DFT results

[DFT-r2SCAN] hexagonal W4Hf9As [No. 194]: atomic volume = 20.2 A^3/atom
[DFT-r2SCAN] cubic Na2O [No. 225]: atomic volume = 13.8 A^3/atom [lab value: volume = 14.25 Å³/atom (diffraction)]
[DFT-r2SCAN] tetragonal Fe8N [No. 139]: atomic volume = 11.2 A^3/atom
[r2SCAN+rVV10] trigonal Ge2SiAs3 [No. 164]: atomic volume = 18.6 A^3/atom
[r2SCAN+U] monoclinic Mo3GdBaKO12 [No. 5]: atomic volume = 15.1 A^3/atom
[r2SCAN+U] rhombohedral WNi3O6 [No. 148]: atomic volume = 10.8 A^3/atom
[vdW-DF-cx] monoclinic AsTe2Se6 [No. 12]: atomic volume = 25.2 A^3/atom
[DFT-r2SCAN] orthorhombic GaCo6Mn5 [No. 65]: atomic volume = 11.4 A^3/atom
[DFT-r2SCAN] tetragonal ZnIr4La2Ge3 [No. 115]: atomic volume = 18.6 A^3/atom
[r2SCAN+rVV10] rhombohedral MgK4F6 [No. 167]: atomic volume = 16.0 A^3/atom
[DFT-r2SCAN] orthorhombic IrYLa2 [No. 62]: atomic volume = 30.4 A^3/atom
[DFT-r2SCAN] monoclinic Hf3ScSi4 [No. 6]: atomic volume = 17.1 A^3/atom
[DFT-r2SCAN] monoclinic ZnCu4Ni3 [No. 12]: atomic volume = 11.2 A^3/atom
[DFT-r2SCAN] trigonal ordered Cd0.25Zn0.75O [No. 156]: atomic volume = 12.8 A^3/atom
[r2SCAN+rVV10] GaAlSb2 [I-42d]: atomic volume = 28.8 A^3/atom
[DFT-r2SCAN] orthorhombic InLa3Te2 [No. 71]: atomic volume = 34.9 A^3/atom